KAl$_3$S$_2$O$_{14}$H$_6$ in #166
functional: SCAN
V/N: 9.2 Å3/atom
expt.: volume = 9.42 Å³/atom (diffraction)

CdI2-type VCl2 in P-3m1
functional: HSE06
calculated energy band gap: 4.34 eV